| compound | space group | functional | volume [Å3/atom] | experiment |
|---|---|---|---|---|
| Al3PAs2 | Imm2 | r²SCAN | 22 | - |
| Al5As2P2Sb | Imm2 | GFN1-xTB (tight binding) | 22 | - |
| MgTiTa | P4/nmm | r²SCAN | 19 | - |
| CdHg2S3 | Cc, no. 9 | HSE | 26 | - |
| RuIr2Co2 | R-3m, no. 166 | r²SCAN | 13 | - |
| Au8In | I4/mmm, no. 139 | SOGGA | 17 | - |
| cubic calcium fluoride | - | r2SCAN+D4 | 13 | volume = 13.59 Å³/atom (298 K, diffraction) |
| Sc8Ir2CuAu3In2 | Pm, no. 6 | SevenNet-l3i5 (machine-learned potential) | 20 | - |